Computed values

Within r²SCAN, RbCON4H in P-1 is found to have a volume of 14.0 Å³ per atom. As measured, it has a volume of 14.21 Å³/atom (298 K, diffraction).

Within r²SCAN, Hf4PN3 in P6_3/mmc is found to have a L* (CIELAB colour) of 89, an a* coordinate in CIELAB color space of -6, a colour coordinate b* of 9 and a CIELAB chroma C* of 11.